compound	space group	case	method	volume [Å³/atom]	experiment
Ni2AuSn	Cmcm	(001) biaxial strain, ε = +2.4%	PET-MAD-S 1.6 (machine-learned potential)	15	-
magnesium oxide	Pm-3n	-	PBE	15	MgO (Fm-3m): volume 9.35 Å³/atom (300 K, diffraction)